{"compound": "ScSeS", "space_group": "C2/m", "system": "(110) surface, 14.5 Å film", "method": "LDA", "ionization energy [eV]": 4.3}
{"compound": "Ca2Pd2Au3(110) slab", "space_group": "C2/m", "system": "film 12.0 angstroms in thickness", "method": "r²SCAN+SOC", "surface energy [J/m2]": 1.1}
{"compound": "V3Ir", "space_group": "Fm-3m", "system": "neutral v(V) (next to 8 V), 32-atom simulation cell", "method": "r²SCAN-L", "density of states within about 0.4 eV of the Fermi level [states/eV per atom]": 0.799}
{"compound": "K5AuCl4(010) slab", "space_group": "C2/m", "system": "film 8.9 angstroms in thickness", "method": "r2SCAN", "surface energy [J/m2]": 0.3}
{"compound": "CaIr2B2", "system": "(010)-oriented film, thickness ~9 Å, Sr replacing the outermost Ca atoms", "method": "HSE06", "work function [eV]": 4.0}
{"compound": "ordered Fe3Si0.5Ge0.5", "space_group": "P4/mmm", "method": "SevenNet-0 (machine-learned potential)", "energy of mixing from Fe3Ge and Fe3Si in the Fm-3m structure [meV/atom]": -2.762}
{"compound": "ordered K0.5Na0.5PbBr3", "space_group": "R3", "system": "neutral Na(Pb) (site 1 of 2), 30-atom cell, chemical potentials of the pure elements", "method": "PBEsol", "defect formation energy [eV]": 0.1}
{"compound": "ordered Zr0.5Ti0.5CuSi2", "space_group": "P4mm", "method": "r²SCAN+SOC", "density of states within about 0.4 eV of the Fermi level [states/eV per atom]": 0.386}
{"compound": "LiNi2Si", "space_group": "Fm-3m", "system": "(110) surface, 5.8 Å film", "method": "optB88-vdW", "work function [eV]": 3.9}
{"compound": "Ca2MnN3(001) slab", "space_group": "P-1", "system": "film 5.8 angstroms in thickness", "method": "PBEsol+SOC", "largest spin moment on one atom [μB]": 0.694, "largest orbital moment on one atom, in size [μB]": 0.005}
{"compound": "Rb2NaMnO4(010) slab", "space_group": "P2_1/m", "system": "film 14.9 angstroms in thickness", "method": "PBEsol", "ionization energy [eV]": 3.4}
{"compound": "fluorite-type PtSn2", "system": "Sb(Sn), 1 out of 16", "method": "HSE06", "substitution energy [eV]": 0.4}
{"compound": "Ti3Cu", "space_group": "Pm-3n", "method": "r²SCAN+D3(BJ)", "density of states within about 0.4 eV of the Fermi level [states/eV per atom]": 1.099}
{"compound": "ZrRh3Zn2", "space_group": "P-3m1", "system": "neutral V(Zn) (site 1 of 3), 36-atom simulation cell", "method": "r2SCAN", "mean outward shift of the defect site's first shell of neighbours [Å]": -0.004, "largest shift of a host atom [Å]": 0.025}
{"compound": "RuOsTe2Se2", "space_group": "C2", "method": "r2SCAN", "energy of mixing from OsTeSe and RuTeSe in the P2/m structure [meV/atom]": -0.660}
{"compound": "Ru2Co2CuAl5(110) slab", "space_group": "P4/mmm", "system": "film 8.4 angstroms in thickness", "method": "HSE06", "remark": "doubtful: it includes the strain energy of another functional's geometry", "surface energy [J/m2]": 2.2}
{"compound": "Zr3CuAl3Si2", "space_group": "P31m", "system": "Pb(Al), 1 out of 9", "method": "N12", "density of states within about 0.4 eV of the Fermi level [states/eV per atom]": 0.431}
{"compound": "Sc5BiSe4(001) slab", "space_group": "Immm", "system": "film 9.7 angstroms in thickness", "method": "PBEsol", "theoretical band gap [eV]": 0.0}
{"compound": "Ca2VO3", "space_group": "Immm", "method": "PBEsol+U", "largest spin moment on one atom [μB]": 2.583}
{"compound": "Ag3AsO4", "space_group": "P-43n", "system": "Sc(As), 1 out of 4", "method": "r2SCAN", "density of states within about 0.4 eV of the Fermi level [states/eV per atom]": 0.401}
{"compound": "ε-FeSi-type NiSi", "system": "Ru(Si), 1 out of 16", "method": "HSEsol", "density of states within about 0.4 eV of the Fermi level [states/eV per atom]": 0.258}
{"compound": "Al5P3As2", "space_group": "C2", "system": "neutral As vacancy, 30-atom cell", "method": "evGW0@r²SCAN", "theoretical gap between filled and empty levels [eV]": 0.986}
{"compound": "K2BeGeCl6", "space_group": "R3", "method": "optB86b-vdW", "theoretical band gap [eV]": 4.0}
{"compound": "tetragonal SrTiO3", "method": "PBEsol", "theoretical widest gap near the Fermi level [eV]": 1.972, "theoretical gap between filled and empty levels [eV]": 1.972, "experiment": "band gap = 3.22 eV (perovskite, single crystal, 8 K, photoluminescence)"}